With r²SCAN, we obtain for In$_{5}$AlAs$_{2}$Sb$_{4}$ (space group P3m1, no. 156) (-2% biaxial strain in the (0001) plane) a lowest zone-centre optic mode frequency (negative when imaginary) of 24.13 cm⁻¹.

Calculations on Mg$_{2}$PdAg (space group P4/mmm, no. 123) with PBEsol yield a mean density of states in a window of roughly ±0.2 eV centred on E$_{F}$ of 0.343 states/eV per atom, a G$_{H}$ of 31.01 GPa, a Young's modulus (Voigt–Reuss–Hill average) of 83.01 GPa, an elastic stiffness constant C$_{11}$ of 103.8 GPa, an elastic stiffness constant C$_{12}$ of 78.69 GPa and an elastic stiffness constant C$_{13}$ of 77.67 GPa.

With EAM (force field), we obtain for TaNi$_{3}$ (space group Pm-3m, no. 221) (remark: without LO-TO splitting) a top zone-centre optical mode of 295 cm⁻¹.

Calculations on perovskite SrFeO$_{3}$ with rVV10+U (remark: without LO-TO splitting) yield a top zone-centre optical mode of 512 cm⁻¹. In experiments on SrFeO3 (Pm-3m), the highest zone-centre phonon is 559 cm⁻¹ (cubic perovskite, 300 K, far-infrared ellipsometry).

With PBEsol, we obtain for Nb$_{3}$B$_{4}$ (space group Immm, no. 71) (-2.4% biaxial strain in the (100) plane, other dimensions held) a theoretical VBM–CBM gap of 0.00 eV. Experimentally, unstrained Nb3B4 (Immm) has a band gap of 0 eV (metallic, no gap).

Calculations on PbZn$_{3}$Te$_{4}$ (space group P-43m, no. 215) with optB88-vdW yield a heat of formation of -0.33 eV atom⁻¹.

Calculations on CdCoS2 (space group P-4m2) with r2SCAN+rVV10 (remark: not the ground state) yield a ρ of 4.865 g/cm3, a mean nearest-neighbour distance of 2.494 Å, a unit-cell edge length a of 4.346 Å, a c of 4.255 Å and an average Cd-site bond length (4 nearest neighbors) of 2.494 Å.

With LDA, we obtain for CaCdGe (space group P4/nmm, no. 129) a cell volume per atom of 22.4 Å³ per atom.